Simulation summary

According to MS-B86bl, MnYbSb2 (P4/nmm, no. 129) (↑↑↓↓ spin order) (remark: 4f moments left out) has a density of states within about 0.4 eV of the Fermi level of 0.481 states/eV per atom, a largest spin moment on one atom of 3.502 μB and an energy relative to the parallel start of -32.48 meV per Mn atom. Experimentally, MnYbSb2 (orthorhombic Pnma) has an ordered moment of 3.17 μB (single crystal, for Mn, single-crystal neutron diffraction).

According to DFT-r2SCAN, MgPbSn2Se4 (P2/m) (+3.6% shear strain between [100] and [010]) has an energy relative to the unstrained cell of 2.988 meV/atom and a shear stress of 1.018 GPa.

At the DFT-PBEsol level, CrNb3ZrN5 (Imm2, no. 44) shows a lattice constant a of 3.080 Å, a lattice constant b of 4.362 Å, a lattice constant c of 15.46 Å, a density of 7.869 g/cm³ and a mean distance to the nearest neighbour of 2.132 Å.

According to DFT (LDA), SnHf2 (I4/mmm, no. 139) (biaxial ε_∥ = +3%, (001) plane) (remark: doubtful: the average over energy may be far from the value at the Fermi level itself, and can even change the other way) has a density of states within about 0.2 eV of the Fermi level of 0.586 states/eV per atom.

According to MACE-MPA-0 (machine-learned potential), Fe2Ir4GaAl (P4/mmm) has an energy of formation of -0.3 eV/atom.

According to Stillinger-Weber (force field), Zn3HgSe3Te (P3m1, no. 156) (remark: without LO-TO splitting) has a top optical phonon of 326 cm-1.

According to DFT-PBEsol, TiPbGeO5 (C2/c, no. 15) (at p = 16 GPa) has an onset of strong absorption (10 per μm) of 2.565 eV, a reflectance at 589 nm of 23.66 %, a refractive index at 589 nm of 2.893, an extinction coefficient at 589 nm of 0.059, a refractive index at 193 nm of 2.070 and an extinction coefficient at 193 nm of 1.224.

At the r2SCAN+rVV10 level, CoNiCl6 (R3m) (remark: doubtful: it includes the strain energy of another functional's geometry) shows an energy of formation of -0.8 eV/atom.

According to DFT-PBEsol, ScO2 (scandium dioxide) (C2/m, no. 12) has a volume of 10 Å³/atom.

At the DFT-r2SCAN level, MnScGe (P4/nmm, no. 129) (remark: doubtful) shows a bulk modulus of 92 GPa.

At the rVV10 level, C2Cl4N3Sb (Cmcm, no. 63) shows an energy of formation of -0.1 eV/atom.

According to HSE06+D3, SbN9 (R-3, no. 148) (at p = 2 GPa) has an onset of strong absorption (10 per μm) of 4.677 eV, a reflectance at 589 nm of 13.32 %, a refractive index at 589 nm of 2.149, an extinction coefficient at 589 nm of 0.000, a refractive index at 193 nm of 1.830 and an extinction coefficient at 193 nm of 1.229.

At the MACE-MPA-0 (machine-learned potential) level, CoTiC2 (P4/nmm, no. 129) shows an elastic constant C11 of 245.9 GPa, an elastic constant C12 of 178.3 GPa, an elastic constant C13 of 60.72 GPa, an elastic constant C33 of 199.8 GPa and an elastic constant C44 of -26.92 GPa.

At the DFT-PBEsol level, Ga4Mo3Mn (P4/mmm, no. 123) (remark: not the ground state) shows an elastic constant C13 of 140.2 GPa, an elastic constant C33 of 265.5 GPa, an elastic constant C44 of 65.14 GPa, a largest spin moment on one atom of 2.974 μB and a Poisson's ratio (Hill average) of 0.360.

According to SevenNet-0 (machine-learned potential), NiBaO2 (P3121, no. 152) (remark: without LO-TO splitting) has a top optical phonon of 507 cm-1.

At the rVV10 level, C20H10F8O4 (P-1, no. 2) shows a calculated band gap of 2.3 eV.